First-principles data

We ran SevenNet-l3i5+D3(BJ) (machine-learned potential) on AlLa5O9 (R3) and found that its volume is 15.7 Å^3/atom.
We ran GGA-PBEsol on wolframite-type scandium niobate and found that its average distance from the Sc site to its 6 nearest neighbors is 2.113 angstrom.
When phosphorus triiodide (R-3) (at 4 gigapascals) is calculated with r²SCAN+D3(BJ), the volume is 30.8 Å^3/atom.
When alpha-AuO2F6 (at 8 gigapascals) is calculated with r²SCAN+D3(BJ) (remark: doubtful), the lattice parameter c is 4.746 angstrom. In experiments on AuO2F6 (P-1), a = 4.935, b = 4.98, c = 5.013 Å (single crystal, 151 K, single-crystal X-ray diffraction, on the paper's own axes).
When hexagonal indium nitride (+3% biaxial strain in (10-10), no Poisson relaxation) is calculated with GGA-PBEsol, the calculated bandgap energy is 0.00 eV. Experimentally, unstrained InN (P63mc) has a band gap of 0.7 eV (300 K, direct).
When WMoTe4 (C2/m) (+0.75% uniaxial strain along [010]) is calculated with rev-vdW-DF2, the calculated minimum direct band gap is 0.974 eV.
When ordered W0.75Mo0.25O3 (P4/mmm) (-2.4% (110) biaxial strain) is calculated with r²SCAN, the volume is 13.4 Å^3/atom.
When Nb2TaZrN4 (P-6m2) ([0001] axis strained uniaxially by +3%) is calculated with PET-MAD-S 1.6 (machine-learned potential), the E_strain is 15.64 meV/atom and the uniaxial stress (+ tensile, − compressive) is 15.39 GPa.
We ran GFN1-xTB (tight binding) on In6As5N (P31m) (-1.2% (0001) biaxial strain) and found that its E_strain is 2.108 meV/atom and its ⟨σ∥⟩ (tension positive) is -1.098 GPa.
We ran PET-OMat-S (machine-learned potential) on In2Sc2YN5 (R3m) (R3m configuration, 12% heteroatomic pairs) and found that its bulk modulus B0 is 169 GPa.
We ran GGA-PBEsol on Al2Cu2Ag2Au3 (P3m1) (at 6 gigapascals) and found that its lattice constant a is 4.333 angstrom, its lattice parameter c is 8.092 angstrom, its density is 12.46 g/cm³, its mean nearest-neighbour distance is 2.595 angstrom, its shortest center-to-vertex distance in the Cu coordination polyhedron is 2.505 angstrom and its longest Cu–neighbour distance in the first coordination sphere is 3.133 angstrom.
We ran PET-MAD-S 1.6 (machine-learned potential) on Ba2ZrTiO6 (P4/mmm) (+2% uniaxial strain along [110]) and found that its E_strain is 4.326 meV/atom and its uniaxial stress (+ tensile, − compressive) is 4.956 GPa.
We ran GW (G0W0 from PBE) on magnesium silicon nitride (P3m1) and found that its calculated minimum direct band gap is 2.982 eV. In experiments on MgSiN2 (Pna21), the smallest direct gap is 6.35 eV (film, optical transmittance).
When ScLaSi2O7 (C2) (+2.4% biaxial strain in (010), no Poisson relaxation) is calculated with PET-MAD-S 1.6+D3(BJ) (machine-learned potential), the E_strain is 15.22 meV/atom and the ⟨σ∥⟩ (tension positive) is 7.699 GPa.
We ran MACE-MPA-0 (machine-learned potential) on ordered In0.25Ga0.75Sb (P-43m) (-0.75% (111) biaxial strain) and found that its E_strain is 1.132 meV/atom and its ⟨σ∥⟩ (tension positive) is -0.779 GPa.
When ordered Ta0.5Nb0.5Ru (P4/mmm) is calculated with GGA-PBE, the mean density of states in a window of roughly ±0.2 eV centred on EF is 0.871 states/eV per atom and the mean magnitude of the group velocity on the Fermi surface is 3.973 10⁵ m/s.